At the rev-vdW-DF2 level, Pt2SSe5V [P3m1] shows a mean atomic volume of 20.4 Å3/atom. According to DFT-LDA, Cu4Mg2SiGeS8 [Amm2] has a hole conductivity effective mass (directional harmonic mean) of 0.533 m_0. According to GGA-PBEsol, Ca5Cd [C2/m] (remark: without LO-TO splitting) has a highest optical phonon frequency at Γ of 166 cm⁻¹. According to PBEsol+SOC, HgMn3S4 [Pmm2] (remark: not the ground state; doubtful: the gap is so narrow that the bands may be crossed or inverted) has a calculated E_gap of 0.04 eV. According to SevenNet-l3i5 (machine-learned potential), GdKO6Ru2 [P4/mmm] has a lowest optical-branch frequency at the BZ center (negative for an imaginary mode) of -83.72 cm⁻¹. At the HSE level, CoW5 [Cmmm] (uniaxial [100] strain of -2.25%, laterally clamped) shows a magnetic moment per atom of 0.42 μ_B/atom. At the HSE level, NiAs-type TiTe [P63/mmc] shows a mean atomic volume of 20.6 Å3/atom. Measurements on TiTe (P63/mmc) find a volume of 20.34 Å³/atom (diffraction). According to rev-vdW-DF2, GeC (germanium carbide) [P3m1] (biaxially strained by -2% in the (0001) plane) has a mean atomic volume of 12.4 Å3/atom.